Calculations on vacancy-ordered double perovskite cesium hexaiodoplatinate (+2.4% (001) biaxial strain, out-of-plane dimension fixed) with HSE06@PBE yield a calculated electronic band gap of 1.37 eV. When unstrained Cs2PtI6 (Fm-3m) is measured, the optical gap is 1.3 eV (powder, UV-vis-NIR with integrating sphere).
With MACE-MPA-0+D3(BJ) (machine-learned potential), we obtain for boron monoarsenide (P6$_3$mc, no. 186) (constrained to the BP lattice) a G$_H$ of 89.70 GPa, a Hill-averaged Young's modulus of 248.0 GPa, a C11 of 474.7 GPa, a C12 of 314.8 GPa, a C13 of 240.7 GPa and a C33 of 623.8 GPa. Experimentally, unstrained BAs (cubic, F-43m) has a shear modulus of 128 GPa and a Young's modulus of 388 GPa (single crystal).
Calculations on a nanosheet of BiSbS$_3$ with DFT-PBE (remark: doubtful) yield an ionization energy of 6.35 eV.
Calculations on Ga$_2$SeS (P3m1, no. 156) (+2% [11-20] uniaxial strain, lateral dimensions fixed) with PBE+D3(BJ) yield a CBM effective mass of 0.16 m0.
Calculations on Ni$_6$InAs (P4/mmm, no. 123) (ε$_{biax}$ = -0.5% in the (001) plane) with MACE-MPA-0 (machine-learned potential) yield a strain-induced change in total energy of 0.412 meV/atom and an average of the two in-plane principal stresses (tension taken as positive) of -1.078 GPa.
With DFT-r2SCAN, we obtain for VNb$_2$TaO$_8$ (Cmm2, no. 35) (ε$_{biax}$ = -1% in the (001) plane) a volume per atom of 11.4 Å3/atom.
With RPBE, we obtain for Ta2Nb2C2TeS (Pmm2) (+2% uniaxial strain along [010]) a volume per atom of 15.5 Å3/atom.
With optB88-vdW, we obtain for a nanosheet of CuGaBr$_4$ (biaxial in-plane strain ε = +4%) an ionization energy of 5.76 eV.
Calculations on W$_3$MoS$_6$Se$_2$ (Imm2, no. 44) (ε$_{biax}$ = +1% in the (010) plane) with DFT (LDA) yield a m$_h$* (harmonic average over directions) of 0.647 m0, a strain-induced change in total energy of 3.223 meV/atom and an average of the two in-plane principal stresses (tension taken as positive) of 2.852 GPa.
Calculations on Ca$_2$TiSnO$_6$ (P4/mmm, no. 123) with rigid-ion Morse (force field) (remark: without LO-TO splitting) yield a highest Γ-point phonon frequency of 861 1/cm.
With DFT-PBE, we obtain for caesium graphite (Fddd, no. 70) (remark: doubtful) a N(E) within ~0.4 eV of E$_F$ of 0.188 states/eV per atom.
Calculations on MgS (P63mc) (-1.2% biaxial strain in the (0001) plane) with PBE+D3 yield a calculated direct band gap of 3.512 eV.
Calculations on AlBNP (P3m1) with SevenNet-0 (machine-learned potential) yield a C44 of 33.17 GPa, a Poisson's ratio (Voigt–Reuss–Hill average) of 0.349, an isotropic aggregate V$_P$ of 7.803 km s⁻¹, a transverse acoustic velocity v$_T$ in polycrystalline form of 3.757 km s⁻¹ and a Debye temperature derived from elastic moduli of 555.3 K.
Calculations on Fe$_3$NiN (Pm-3m, no. 221) (uniaxial [110] strain of -0.75%) with DFT (LDA) (remark: doubtful: it includes the strain energy of another functional's geometry) yield a strain-induced change in total energy of -2.187 meV/atom.
With DFT-r2SCAN, we obtain for InAg$_3$O$_2$ (Cmme, no. 67) (at 8 gigapascals) a volume per atom of 15.7 Å3/atom.
With optB88-vdW, we obtain for C2Si3 (Imm2) (remark: doubtful: it relaxed to a cell whose proportions differ from the given one's by over 8%) a calculated electronic band gap of 0.00 eV.
With DFT-PBE, we obtain for a two-dimensional crystal of GeInSbTe4 (at the lattice parameters of GeBiSbTe4) (remark: doubtful) an ionization energy of 5.02 eV.
With LDA (VWN), we obtain for WMoS$_2$Se$_2$ (P3m1, no. 156) a calculated direct band gap of 1.458 eV. As measured, WMoS2Se2 (alloy, P63/mmc) has an optical gap of 1.74 eV (nanostructure, UV-Vis absorbance).
With SevenNet-l3i5 (machine-learned potential), we obtain for In$_2$GaAl$_3$As$_6$ (Cm, no. 8) (ε$_{biax}$ = +1% in the (010) plane) a strain-induced change in total energy of 1.738 meV/atom and an average of the two in-plane principal stresses (tension taken as positive) of 1.083 GPa.
Calculations on TaRhCo$_2$ (P4/mmm, no. 123) (ε$_{biax}$ = -0.75% in the (100) plane) with DFT-PBE yield a lowest Γ-point phonon frequency excluding acoustic modes (imaginary reported as negative) of 135.8 1/cm.
With GW (G0W0 from PBE), we obtain for cubic perovskite calcium tin oxide (Pm-3m, no. 221) a calculated electronic band gap of 3.57 eV. Experiment gives CaSnO3 (perovskite, Pnma) an optical gap of 4.44 eV.
With PET-OMat-S (machine-learned potential), we obtain for CoAu$_2$Ag (C2/m, no. 12) an enthalpy of formation of 0.21 eV atom⁻¹.
Calculations on SnGeSi$_2$O$_8$ (P1, no. 1) (+1.6% [001] uniaxial strain, lateral dimensions fixed) with DFT-PBE yield a strain-induced change in total energy of 1.332 meV/atom and a uniaxial stress σ (positive in tension) of 1.859 GPa.
With PBE0, we obtain for rhombohedral BFO (R3c, no. 161) a calculated direct band gap of 4.091 eV and a max. atomic spin moment m$_s$ of 4.132 μ_B. As measured, BiFeO3 (R3c) has an ordered moment of 3.9 μB (for Fe, give or take 0.2, including the spin that spreads onto neighbouring oxygen, at 5 K, by inelastic neutron scattering, on a single crystal).